First-principles data

With DFT-r2SCAN, we obtain for orthorhombic HgPbSe2 (Pmc2_1, #26) an average volume per atom of 33.5 Å³ per atom. With DFT-r2SCAN, we obtain for CaC6 (R-3m) a bulk resistivity at room temperature of 17.8 μΩ-cm. Measurements on it find a resistivity of 46 μΩ cm (in the basal plane, 300 K, dc four-probe).